First-principles data

formula & symmetry & case & functional & remark & result & experiment \\
\hline
S1 Sc2 Si1 & R-3m, #166 & - & r2SCAN+rVV10 & - & atomic volume 19.0 Å³ per atom & - \\
Cd2 S1 Se1 & P3m1, #156 & (11-20) facet & r2SCAN & - & surface formation energy 0.36 J/m² & - \\
Ag2 Be1 Ge1 O4 & I-4, #82 & - & HSE06, of the electrons alone, at long wavelengths & - & double refraction 0.026; refractive index 1.978 & - \\
CoAl3O6 & R3 & gap: G0W0, wavelength: 248, period: 100, width: 30, height: 150 & Meep, on r2SCAN+U with the gap of G0W0@r2SCAN & - & wire-grid extinction ratio (ER) at λ = 248 nm 11.3 dB; wire-grid transmission for the passed polarisation at 248 nm 66 % & - \\
O7 Sr3 Zr2 & I4/mmm, #139 & - & r2SCANh & - & calculated VBM–CBM gap 4.64 eV & - \\
Ba5 In2 Sb6 & Pbam, #55 & - & r2SCAN & - & density ρ 5.42 g/cm3; signed distance to the hull of all other phases (positive above) -14 meV atom⁻¹; cohesive energy (E$_{coh}$) 3.39 eV/atom & density 5.59 g/cm³ (orthorhombic, calculated from lattice parameters) \\
MnP-type PdGe & Pnma & - & PBEsol & - & shear elastic modulus 52 GPa; Young's modulus 139 GPa & - \\
Cd2ZnTe3 & Cc & - & derived from AMSET without the carriers' screening of phonons (r2SCAN's bands fitted to HSE06's, with spin-orbit coupling), and from the phonons' Boltzmann equation (r2SCAN+rVV10) & - & figure of merit zT at 300 K and optimal hole doping, with κ$_l$ from first principles 0.053 & - \\
Ba2CuGa & R3m & - & r2SCAN & - & hyperbolic window width ΔE 0.00 eV; CIELAB chroma C*$_{ab}$ 16; CIE 1976 lightness (L*) 84; a* -4; color coordinate b* 15; lowest plasma energy E$_p$ over electric-field directions 1.96 eV & - \\
Be1 Te2 Zn1 & I-42d, #122 & temperature: 300 & Boltzmann equation in r2SCAN+rVV10 & - & average lattice thermal conductivity at 300 K from the Boltzmann transport equation with r2SCAN 16.76 W m⁻¹ K⁻¹; r2SCAN BTE phonon thermal conductivity κ$_{ph}$ in the direction of poorest heat conduction at 300 K 15.91 W m⁻¹ K⁻¹; max-to-min anisotropy ratio of the phonon thermal conductivity at 300 K from r²SCAN BTE calculations 1.08; average relative linewidth ⟨Γ/ω⟩ at 300 K from the r2SCAN phonon Boltzmann equation 0.51 %; relative coherence contribution to the lattice thermal conductivity at 300 K (BTE, r2SCAN) 0.85 % & - \\
F8 Sb2 Zn1 & C2/m, #12 & element: F, site: F2 & the Bethe-Salpeter equation for an X-ray absorption spectrum (on r2SCAN's bands) & at one of F's 3 sites & BSE absorption cross-section at the first F K-edge peak 2.02 Mb & - \\
O12 Sn1 V6 & R-3, #148 & - & r2SCAN+U & the magnetic order is undecided & largest local moment 1.36 μB; saturation magnetic polarisation J$_s$ 0.61 T; magnitude of the spin polarisation of the Fermi-level density of states 100 % & - \\
NdPdBi & F-43m & - & r2SCAN & - & ΔE$_f$ -1.07 eV/atom & - \\
Bi1 Tb5 Te5 & C2/m, #12 & - & phonons alone in r2SCAN, at 300 K & - & r2SCAN electron mean free path at 300 K 8.6 nm & - \\
C4 Hf1 Sc5 & C2/m, #12 & (100) facet & r2SCAN & - & WF 3.41 eV & - \\
As4 Rb2 Zn5 & Cmcm, #63 & - & r2SCAN+rVV10 & - & atomic volume 21.7 Å³ per atom & volume 22.12 Å³/atom (173 K, diffraction) \\